Task: estimate the hybrid DFT (HSE06) result for K2MgZnF6 (P4/mmm).
Answer: computed VBM–CBM gap 7.6 eV

Task: estimate the DFT (PBE) result for trirutile Li2GeF6.
Answer: computed VBM–CBM gap 5.8 eV

Q: What does hybrid DFT (HSE06) give for K2TeO3 (P31m)?
A: The computed VBM–CBM gap is 4.6 eV.

Task: estimate the r2SCAN+rVV10 result for BaSi3P2S4 (P1, No. 1).
Answer: computed VBM–CBM gap 1.8 eV

Q: What does DFT (r2SCAN) give for Pt3CrO8 (P2/m, No. 10)?
A: The computed VBM–CBM gap is 0.0 eV.

Task: estimate the r2SCAN+U+rVV10 result for MnNbI6 (Pnnm, No. 58).
Answer: computed VBM–CBM gap 0.2 eV

Task: estimate the DFT (PBE) result for EuPd3Si2 (P6/mmm, No. 191).
Answer: computed VBM–CBM gap 0.0 eV

Q: What does DFT (r2SCAN) give for Li2AgBiO4 (C2/c, No. 15)?
A: The computed VBM–CBM gap is 0.0 eV.

Task: estimate the hybrid DFT (HSE06) result for Na3Tl3Pb2F10 (C2/m).
Answer: computed VBM–CBM gap 3.8 eV

Task: estimate the DFT (r2SCAN) result for SnS2 (Fd-3m, No. 227).
Answer: computed VBM–CBM gap 1.5 eV
Experiment gives SnS2 (2H polytype, hexagonal layered, P-3m1) a band gap of 2.48 eV (single crystal, 0 K, FTIR optical absorption).

Task: estimate the hybrid DFT (HSE06) result for Li2GaAlTe4 (I-4, No. 82).
Answer: computed VBM–CBM gap 2.5 eV

Task: estimate the hybrid DFT (HSE06) result for K2NiSb2 (Cmmm).
Answer: computed VBM–CBM gap 0.0 eV